Simulation summary

Crystal & Space group & System & Functional & Remark & Result & experiment \\
\hline
monoclinic ordered Sn$_{0.25}$Ge$_{0.75}$Se & Pm & - & r²SCAN & - & CBM effective mass 0.23 m0 & - \\
rhombohedral CoMnO$_3$ & R-3 & +1.6% biaxial strain in the (0001) plane & RPBE & not the ground state & DOS near E$_F$ (about ±0.2 eV) 0.604 states/eV per atom; near-E$_F$ spin polarization -66.06 %; maximum site-projected spin moment 2.777 μ_B & - \\
tetragonal TaBi$_2$SbO$_{10}$ & P4mm & at 1.5 GPa & WC & - & atomic volume 21 Å³ per atom & - \\
hexagonal PbSrTi$_2$O$_6$ & P-6m2 & - & LAK & - & harmonic average of the effective mass of holes over crystal directions 2.314 m0 & - \\
B2CS & R3m & +1.2% biaxial strain in the (11-20) plane & PBEsol & - & lattice strain Δd/d$_0$ of the (11-20) planes -0.343 % & - \\
NaCl-type SnAs & - & - & PBE & - & atomic volume 24 Å³ per atom & - \\
tetragonal Rh$_2$Cu & I4/mcm & - & PBEsol & - & DOS near E$_F$ (about ±0.2 eV) 1.544 states/eV per atom; near-E$_F$ spin polarization 2.76 %; maximum site-projected spin moment 0.683 μ_B & - \\
delta2-MoN & - & - & LDA & - & atomic volume 10 Å³ per atom & MoN (P63mc): volume 10.01 Å³/atom (diffraction) \\
hexagonal Co$_4$InTl & P-6m2 & - & PET-OMat-S (machine-learned potential) & - & atomic volume 14 Å³ per atom & - \\
tetragonal ordered Hf$_{0.5}$Zr$_{0.5}$O$_2$ & P-4m2 & - & revPBE & - & calculated band gap 4.3 eV & - \\
B1 LiF & - & -0.8% uniaxial strain along [001] & WC & - & calculated minimum vertical band gap 9.147 eV & unstrained LiF (Fm-3m): band gap 13.6 eV (direct) \\
orthorhombic CuMnF$_4$ & Cmmm & - & PBE+U & - & atomic volume 13 Å³ per atom & - \\
BAlAsSb & R3m & - & PBEsol & - & formation energy from the elements 0.1 eV/atom & - \\
orthorhombic CrNbN$_2$ & Imma & - & PBEsol & - & Hill-averaged Poisson ratio 0.301; polycrystalline longitudinal sound velocity 7.997 km s⁻¹; polycrystalline shear wave velocity 4.266 km s⁻¹; Debye temperature from elastic wave velocities 668.2 K & - \\
cubic Fe$_3$Ga & Pm-3m & on the lattice of Fe3Si & SevenNet-l3i5 (machine-learned potential) & - & min. optical phonon freq. at Γ (imag. as negative) 172.2 cm-1 & - \\
orthorhombic perovskite KNbO$_3$ & - & -2.25% biaxial strain in the (100) plane & revPBE & doubtful: it includes the strain energy of another functional's geometry & ΔE vs. the undeformed cell 35.29 meV per atom & - \\
monoclinic ZrS$_2$ & P2$_1$/c & -0.75% uniaxial strain along [001] & GFN1-xTB (tight binding) & - & atomic volume 21 Å³ per atom & - \\
wurtzite MgTe & - & started as wurtzite & GW (G0W0@LDA) & - & calculated band gap 3.6 eV & band gap 3.49 eV (β, wurtzite, direct) \\
orthorhombic BaSrRu$_2$O$_6$ & Imm2 & - & SevenNet-0 (machine-learned potential) & - & bulk modulus K 143 GPa & - \\
cubic NiS & F-43m & - & LDA & - & DOS near E$_F$ (about ±0.4 eV) 0.937 states/eV per atom; highest zone-center phonon frequency of the computed cell 380.5 cm-1 & - \\
MnFe2 & C2/m & +1.2% uniaxial strain along [001] & LDA & - & calculated band gap 0.0 eV & - \\
tetragonal Pb$_8$Sb$_4$OH$_2$ & I4/mmm & - & MACE-MPA-0 (machine-learned potential) & without LO-TO splitting & highest optical phonon frequency at Γ 817 cm-1 & - \\
monoclinic TiSiN$_2$O & Cc & - & PBEsol & - & atomic volume 14 Å³ per atom & - \\
wurtzite AlSb & P63mc & - & GW (G0W0@PBE) & - & calculated minimum vertical band gap 1.550 eV & AlSb (zincblende, F-43m): smallest direct gap 2.22 eV (298 K, electroreflectance) \\